DFT results

Within HSE06, Pd₃PtZnCd [I4/mmm, no. 139] is found to have a calculated energy band gap of 0.00 eV.

Within HSE06, the (010) face of PdCu₄ [C2/m, no. 12] (3.7 Å slab) is found to have a calculated energy band gap of 0.00 eV.

The (11-20) surface of Zr2PtPdGa2 [P-6m2] (8.9 Å film) was studied in HSE06, where its calculated energy band gap equals 0.00 eV.

Within r²SCAN, the (010) face of Ba₂CaNbO₆ [C2/m, no. 12] (11.9 Å slab) is found to have a calculated energy band gap of 0.00 eV.

The (110) surface of LaScAl2 [P4/mmm] (12.5 Å film) was studied in BLYP, where its calculated energy band gap equals 0.00 eV.

The (010) face of NaO₂Br [P2₁/c, no. 14] (5.7 Å slab) was studied in HSE06, where its calculated energy band gap equals 3.72 eV.

The (10-10) surface of Hf2Mn3Ge [P63/mmc] (12.8 Å film) was studied in HISS, where its calculated energy band gap equals 0.00 eV.

The (100) face of RbICl [P1̄, no. 2] (13.7 Å slab) was studied in LDA, where its calculated energy band gap equals 1.73 eV.

NiAg₇Au₄In₄ [P4̄3m, no. 215] was studied in HSE06, where its calculated energy band gap equals 0.00 eV.

Within HSE06+D3(BJ), a two-dimensional (2D) nanosheet of InSbTe₃ [Pnma, no. 62] (thickness 1 layer) is found to have a calculated energy band gap of 1.23 eV.

Within LDA, a (112̄0) slab of Y₂PtTe (thickness ≈ 10 Å, indices referred to the ordered cell, Pd substituted for the outermost Pt) is found to have a calculated energy band gap of 0.00 eV.

Within HISS, the (010) surface of InGaB2As4 [P1] (7.4 Å film) is found to have a calculated energy band gap of 1.33 eV.

Pd6MnCoPt2Ni14 [Fmm2] was studied in GGA-PBEsol, where its calculated energy band gap equals 0.00 eV.

The (112̄0) face of CsKCd₂P₂ [P3̄m1, no. 164] (8.8 Å slab) was studied in TPSS, where its calculated energy band gap equals 1.20 eV.

MgIr₂ [P6₃/mmc, no. 194] was studied in HSE06, where its calculated energy band gap equals 0.00 eV.

Within HISS+SOC, a two-dimensional (2D) nanosheet of MoSSe [Pnnm, no. 58] (3L) is found to have a calculated energy band gap of 1.81 eV. Measurements on MoSSe (P3m1) find an optical gap of 1.78 eV (film, 1 layer, 0 K, photoluminescence of the neutral exciton).